DFT results

At the HSE06+D3 level, InAs (indium monoarsenide) shows a unit-cell parameter a of 6.026 Å. When InAs (F-43m) is measured, a = 6.058 Å (sphalerite, 298 K).
At the r2SCAN+U level, inverse spinel cupric ferrite [Imma] shows a ΔH_f of -1.41 eV atom⁻¹. In the lab, CuFe2O4 (phase not stated) shows a formation enthalpy of -230.69 kcal/mol (single crystal, 298 K).
At the HSE06+D3 level, β-dimolybdenum nitride shows an elastic constant C33 of 494 GPa, an elastic constant C44 of 63.9 GPa and an elastic constant C66 of 189 GPa.
According to G0W0 and the Bethe-Salpeter equation, for the lowest exciton, which may be dark or indirect, CdMoTeO6 [P-421m] (on the r2SCAN+rVV10 structure) has a theoretical optical band gap energy of 4.20 eV. Experimentally, it has a band gap of 3.59 eV (tetragonal).
According to AM05, monoclinic Rb3Nb2AsSe11 [Cc] has a ΔH_f of -0.73 eV atom⁻¹.
At the r2SCAN-L level, cubic NdPt2 [Fd-3m] shows a ΔH_f of -1.07 eV atom⁻¹. As measured, NdPt2 (Fd-3m) has a formation enthalpy of -293.8 kJ/mol (powder, direct synthesis calorimetry).
At the r2SCAN level, cubic Nd2Zr2O7 (neodymium zirconium oxide) [Fd-3m] shows a v_L of 6.91 km/s, a transverse acoustic velocity of 3.87 km/s and a characteristic Debye temperature Θ of 532 K. Experimentally, it has a Debye temperature of 514 K (pyrochlore, powder, calorimetric, heat capacity).
According to HSE06, cubic calcium zirconium trioxide has a theoretical minimum vertical gap between the valence and conduction bands of 5.33 eV.
According to BEEF-vdW, La3CuO2S3 [Pnma] has a cell volume per atom of 19.8 A^3/atom. In experiments on it, the volume is 19.20 Å³/atom (diffraction).
At the PBE0 level, Cs5P5Se12 [P-4] shows a unit-cell parameter a of 14.294 Å and a cell parameter along the c axis of 7.691 Å. When it is measured, a = 13.968, c = 7.546 Å (292 K, diffraction).
At the LAK level, orthorhombic EuCdGeSe4 [Ama2] shows a cell volume per atom of 29.0 A^3/atom.
At the r2SCAN+D3 level, fluorite-type lutetium dihydride [Fm-3m] shows a ΔH_f of -0.80 eV atom⁻¹. Experiment gives LuH2 (Fm-3m) a formation enthalpy of -49.5 kcal/mol (from dissociation pressures).
At the r2SCANh level, orthorhombic Sr2(VO)3(SeO3)5 [Pnma] shows a theoretical bandgap energy of 3.26 eV.
According to vdW-DF3-opt2, monoclinic NiPS3 (nickel hexathiohypodiphosphate) [C2/m] (remark: in its own antiferromagnetic order) has a magnetic moment of 0.00 Bohr magnetons per atom.
At the HSEsol level, hexagonal Be (beryllium) [P6_3/mmc] shows a bulk modulus B_0 of 126 GPa. Experimentally, it has a bulk modulus of 114 GPa (hcp, single crystal, 300 K, single-crystal XRD under compression).
At the AM05 level, beta-sodium tetrahydridoborate [P4_2/nmc] (remark: in the model cell's axes, which needn't be the real crystal's) shows an elastic constant C11 of 34.8 GPa, an elastic constant C12 of 5.4 GPa, an elastic constant C13 of 10.8 GPa, an elastic constant C33 of 36.7 GPa, an elastic constant C44 of 9.2 GPa and an elastic constant C66 of 6.2 GPa.
At the rVV10 level, orthorhombic NaBaP3O9 [P2_12_12_1] shows a theoretical minimum vertical gap between the valence and conduction bands of 5.16 eV.
According to B3LYP, gamma-trigermanium tetranitride [Fd-3m] has a theoretical bandgap energy of 3.66 eV.
At the OFR2 level, OsGe2 [C2/m] shows a unit-cell parameter a of 8.970 Å, a lattice constant b of 3.106 Å, a cell parameter along the c axis of 7.667 Å and a crystallographic angle β of 119.19 °.
According to revPBE, triclinic AgPd(IO3)3 [P-1] (remark: it relaxed far from the starting structure) has a cell volume per atom of 20.3 A^3/atom. Experiment gives it a volume of 15.61 Å³/atom (173 K, diffraction).
According to PBE, orthorhombic LiMgVO4 [Cmcm] has a theoretical bandgap energy of 3.40 eV. In experiments on it, the band gap is 3.43 eV (powder, UV-Vis diffuse reflectance).
At the SCAN level, antifluorite dimagnesium stannide shows a G (polycrystalline average) of 36.1 GPa, an isotropic Young's modulus of 86.1 GPa, a Poisson's ratio (polycrystalline average) of 0.192, an elastic constant C11 of 88.3 GPa, an elastic constant C12 of 25.8 GPa and an elastic constant C13 of 25.8 GPa. When Mg2Sn (Fm-3m) is measured, the shear modulus is 34.2 GPa (single crystal, isotropic average of measured single-crystal elastic constants), the C11 is 82.4 GPa (300 K) and the C12 is 20.8 GPa.
At the rVV10 level, orthorhombic BaV2O5(SeO3) [Pnma] shows a cell volume per atom of 14.3 A^3/atom. In experiments on it, the volume is 14.02 Å³/atom (296 K, diffraction).
According to HSEsol, CrP4 [C2/c] has a characteristic Debye temperature Θ of 613 K.
At the MS2 level, β-AgI [P63mc] shows a bulk modulus B_0 of 29 GPa. When it is measured, the bulk modulus is 24 GPa (295 K).
According to vdW-DF3-opt2, RbCu2VS4 [Ama2] has a unit-cell parameter a of 7.293 Å, a lattice constant b of 18.012 Å and a cell parameter along the c axis of 5.376 Å. When RbCu2VS4 (Ama2) is measured, a = 7.382, b = 18.187, c = 5.413 Å (293 K, diffraction, on the paper's own axes).
According to BEEF-vdW, geversite (platinum diantimonide) has a v_L of 3.94 km/s, a transverse acoustic velocity of 2.20 km/s and a characteristic Debye temperature Θ of 250 K. Experiment gives PtSb2 (Pa-3) a Debye temperature of 330 K (pyrite, single crystal, 0 K, calorimetric, approximate).
At the r2SCAN-L level, hexagonal Hg3AsS4Cl [P6_3mc] shows a ΔH_f of -0.30 eV atom⁻¹.
According to OFR2, AuCd-type MoPt has a ΔH_f of -0.35 eV atom⁻¹.
At the G0W0@r2SCAN level, pyrite-type zinc disulfide (on the r2SCAN structure) shows a theoretical minimum vertical gap between the valence and conduction bands of 3.10 eV.
According to G0W0@HSE06, argyrodite (Ag8GeS6) (on the r2SCAN structure) has a theoretical bandgap energy of 1.77 eV. In the lab, it shows a band gap of 1.39 eV (single crystal, photocurrent quantum yield spectra).
At the HSE06+D3 level, 3C-SiC [F-43m] shows a unit-cell parameter a of 4.317 Å. As measured, it has a = 4.35 Å (fcc).